Q: What does r²SCAN give for BaNb2O6 [Pmma, no. 51]?
A: The volume is 14.1 Å³ per atom.
In experiments on BaNb2O6 (P21/c), the volume is 13.86 Å³/atom (diffraction).